First-principles data

r2SCAN+rVV10 predicts that L12 ZrRh$_3$ has a K$_0$ of 238 GPa.

vdW-DF3-opt2 gives alpha-Fe2O3 (R-3c) a second-order elastic constant C$_{33}$ of 269 GPa, a second-order elastic constant C$_{44}$ of 70.0 GPa and a second-order elastic constant C$_{66}$ of 77.9 GPa. Experimentally, it has a C33 of 299.2 GPa (single crystal, 298 K, ultrasonic), a C44 of 85.69 GPa (hematite, single crystal, 298 K) and a C66 of 93.5 GPa (hematite, single crystal).

rev-vdW-DF2 gives ZrB12 (Fm-3m) a cell parameter a of 7.392 Å. Experimentally, ZrB12 (Fm-3m) has a = 7.408 Å (cubic).

vdW-DF3-opt2 gives Na$_2$CdGe$_2$S$_6$ (Cc) a cell parameter a of 7.241 Å, a unit cell dimension b of 12.658 Å, a lattice constant c of 11.585 Å and a β of 98.39 degrees.

B3LYP gives rocksalt europium(II) selenide a long-wavelength transverse optical (TO) phonon frequency of 110 cm-1. Experiment gives it a zone-centre TO phonon of 130 cm⁻¹ (cubic, 4.2 K, Raman scattering).

DFT-LDA predicts that zincblende gallium(III) arsenide (F$\bar{4}$3m) has an ω$_{max}$(Γ) with LO-TO splitting of 286 cm-1 and a LO phonon frequency at Γ of 286 cm-1. When GaAs (F-43m) is measured, the zone-centre LO phonon is 292 cm⁻¹ (300 K, Raman).

HSE06+D3 predicts that rutile (titania) has a calculated direct band gap of 3.47 eV. Measurements on it find a smallest direct gap of 3.2 eV (rutile).

r²SCAN predicts that wurtzite zinc(II) oxide (P6$_3$mc) has a cohesive energy (E$_c$) of 3.79 eV atom⁻¹. In experiments on it, the cohesive energy is 728.18 kJ/mol (enthalpy of atomisation at 298.15 K).

revPBE gives rocksalt rubidium iodide (Fm$\bar{3}$m) a cell parameter a of 7.712 Å. Experimentally, it has a = 7.34 Å (298 K).

r²SCAN gives pyrite-type PtSb2 (Pa-3) a cohesive energy (E$_c$) of 4.10 eV atom⁻¹.

r2SCANh predicts that cubanite (CuFe2S3) (Pnma) has a polycrystalline shear modulus G of 24.9 GPa, an aggregate Young's modulus of 66.6 GPa, an effective isotropic Poisson ratio of 0.339, a second-order elastic constant C$_{11}$ of 107 GPa, a second-order elastic constant C$_{12}$ of 43.7 GPa and a second-order elastic constant C$_{13}$ of 48.0 GPa.

revPBE gives YB$_6$ (yttrium hexaboride) (Pm$\bar{3}$m) a second-order elastic constant C$_{33}$ of 444 GPa, a second-order elastic constant C$_{44}$ of 31.8 GPa and a second-order elastic constant C$_{66}$ of 31.8 GPa.